Computed values

## YNiC2 in Cc
DFT-r2SCAN results
net magnetization: 0.00 μ_B/atom

## MgPd2Al2 in P-3m1, (10-11) surface
DFT-r2SCAN results
surface energy σ: 1.35 J m-2

## NaBaBi in Pnma
r2SCAN+rVV10 results
mean atomic volume: 36.1 Å^3/atom
measured: NaBaBi (P-62m): volume 36.16 Å³/atom (diffraction)

## CsNaAs2O6 in C2
DFT-r2SCAN results
mass density: 3.56 g/cc
signed distance to the hull of all other phases (positive above): 30 meV per atom
cohesion energy: 4.08 eV/atom

## RbBaBiSnTe4Se in Cmc21
r2SCAN+rVV10 results
mass density: 5.71 g/cc
cohesion energy: 3.33 eV/atom

## BiFeO3 in I2_13
r2SCAN+U results
mass density: 6.91 g/cc
signed distance to the hull of all other phases (positive above): 283 meV per atom
measured: BiFeO3 (rhombohedral R3c): density 8.33 g/cm³ (powder, X-ray density, XRD Rietveld)

## CaTa2O6 in Pmc2_1
DFT-r2SCAN results
G-modulus: 81 GPa
E: 202 GPa

## Gd2CoAlO6 in P2_1/c
DFT-PBE results
mass density: 7.72 g/cc
signed distance to the hull of all other phases (positive above): 29 meV per atom
cohesion energy: 6.18 eV/atom

## KLiTe in P6_3/mmc
HSE06, on r2SCAN's cells results
pressure derivative of the HSE06 energy gap: 214.8 meV per GPa

## GdPdSb in P6_3mc
DFT-PBE results
highest magnetic moment on any atom: 6.94 Bohr magnetons
volume magnetization μ0M: 1.17 T
modulus of the electron spin polarization P(EF): 40 %
energetic preference for ferromagnetism over the lowest-lying alternative ordering: 3 meV per magnetic atom

## Ac2MgSiO6 in Fm-3m
DFT-r2SCAN results
optical permittivity ε_opt: 4.11
lowest optical phonon frequency at Γ: 119 cm^-1
highest Γ-point phonon frequency including LO–TO splitting: 743 cm^-1

## B2SeS2 in P21/m
r2SCAN+rVV10 results
E_form: -0.35 eV/atom

## Ca5Ni13Ga2 in P-3m1
r2SCAN+rVV10 results
mass density: 5.44 g/cc
signed distance to the hull of all other phases (positive above): 70 meV per atom
cohesion energy: 4.19 eV/atom
DOS at EF: 0.71 per eV per atom

## NiTa5S4 in Aem2
DFT-r2SCAN results
mean atomic volume: 17.3 Å^3/atom

## AcOI in P4/nmm
r2SCAN+rVV10 results
mass density: 7.35 g/cc
signed distance to the hull of all other phases (positive above): -191 meV per atom
cohesion energy: 5.82 eV/atom

## TbInF6 in Fm-3m
DFT-r2SCAN results
mass density: 4.17 g/cc
signed distance to the hull of all other phases (positive above): 66 meV per atom